GFN1-xTB (tight binding) predicts that GeSi3 (space group P-4m2) has a volume of 23 Å³/atom.
AM05 predicts that Al (space group Fm-3m) has a volume of 16 Å³/atom. Experiment gives it a volume of 16.60 Å³/atom (diffraction).
PBE+D3(BJ) gives GaBP2 (space group R3m) (under biaxial strain of +1% in the (0001) plane) a volume of 16 Å³/atom.
r²SCAN gives SnAuPdSb (space group P3m1) a volume of 22 Å³/atom.
vdW-DF-cx gives β-tin Si (space group I41/amd) a volume of 16 Å³/atom. In the lab, Si (Fd-3m) shows a volume of 20.02 Å³/atom (diffraction).
PBE predicts that Os (space group P63/mmc) has a volume of 14 Å³/atom. Measurements on Os (P63/mmc) find a volume of 13.98 Å³/atom (diffraction).
LDA gives AlB2N2P (space group P3m1) (+1.5% biaxial strain in the (0001) plane) a volume of 10 Å³/atom.
LDA gives NbC (space group P-6m2) a volume of 11 Å³/atom. Measurements on NbC (Fm-3m) find a volume of 11.16 Å³/atom (diffraction).
PBEsol predicts that nickeline (NiAs) (under 5 GPa) has a volume of 13 Å³/atom. Measurements on NiAs (P63/mmc) at ambient pressure find a volume of 14.07 Å³/atom (diffraction).
r²SCAN predicts that rock-salt LaSb has a volume of 35 Å³/atom. In the lab, it shows a volume of 33.93 Å³/atom (diffraction).
revPBE predicts that MoSi2-type PdTi2 (space group I4/mmm) (under biaxial strain of -0.75% in the (001) plane) has a volume of 16 Å³/atom. In the lab, unstrained PdTi2 (I4/mmm) shows a volume of 16.00 Å³/atom (diffraction).
r²SCAN gives TiSiC2 (space group P3m1) (ε_[11-20] = +1.5%, uniaxial) a volume of 12 Å³/atom.
PW91 gives shandite-type Sn2Ni3S2 a volume of 17 Å³/atom. When Sn2Ni3S2 (R-3m) is measured, the volume is 16.19 Å³/atom (diffraction).
r²SCAN predicts that γ-VH2 (space group Fm-3m) (-1.5% biaxial strain in the (001) plane) has a volume of 6 Å³/atom. In experiments on unstrained VH2 (Fm-3m), the volume is 6.49 Å³/atom (diffraction).
PBE gives CsCl-type SiRu a volume of 13 Å³/atom.
PBE gives ilmenite-type SnMgO3 (space group R-3) a volume of 12 Å³/atom.
r²SCAN predicts that LaCu2Si2 (space group I4/mmm) has a volume of 17 Å³/atom.
PBEsol gives PbSnSe2 (space group R-3m) a volume of 27 Å³/atom.
PBE gives cooperite (PtS) (under biaxial strain of -1.5% in the (001) plane) a volume of 19 Å³/atom. When unstrained PtS (P42/mmc) is measured, the volume is 18.36 Å³/atom (diffraction).
PET-MAD-S 1.6 (machine-learned potential) gives RbN3 (space group P4/mmm) (under biaxial strain of +1.5% in the (100) plane) a volume of 20 Å³/atom.
PBEsol predicts that Al4Pt3Ni (space group Im-3m) has a volume of 14 Å³/atom.
LDA predicts that MgTe (space group Cmc21) has a volume of 32 Å³/atom. When MgTe (P63mc) is measured, the volume is 33.00 Å³/atom (diffraction).
PBEsol predicts that SnPdMgLi (space group F-43m) has a volume of 17 Å³/atom. In the lab, it shows a volume of 16.54 Å³/atom (diffraction).
PET-OMAD-S (machine-learned potential) gives rutile ZnF2 (space group P42/mnm) (+3% biaxial strain in the (001) plane) a volume of 12 Å³/atom. As measured, unstrained ZnF2 (P42/mnm) has a volume of 11.56 Å³/atom (diffraction).
PBEsol gives VTi2CN2 (space group P3m1) a volume of 9 Å³/atom.
Stillinger-Weber (force field) predicts that wurtzite ZnS (space group P63mc) (-1% biaxial strain in the (0001) plane) has a volume of 20 Å³/atom. Measurements on unstrained ZnS (P63mc) find a volume of 19.81 Å³/atom (diffraction).
r²SCAN predicts that CaSnF6 (space group Fm-3m) has a volume of 19 Å³/atom.
PBEsol gives α-CsHF2 a volume of 18 Å³/atom.
r²SCAN predicts that NbP (space group I41md) (under 3 GPa) has a volume of 16 Å³/atom.
GFN1-xTB (tight binding) gives SiC (space group P3m1) (+2% uniaxial strain along [1-100]) a volume of 12 Å³/atom. In the lab, unstrained SiC (R3m) shows a volume of 10.35 Å³/atom (diffraction).
PBEsol gives TlSbTe2 (space group R-3m) a volume of 32 Å³/atom. Measurements on TlSbTe2 (R-3m) find a volume of 32.93 Å³/atom (diffraction).
LDA predicts that ZrSiC2 (space group P3m1) has a volume of 13 Å³/atom.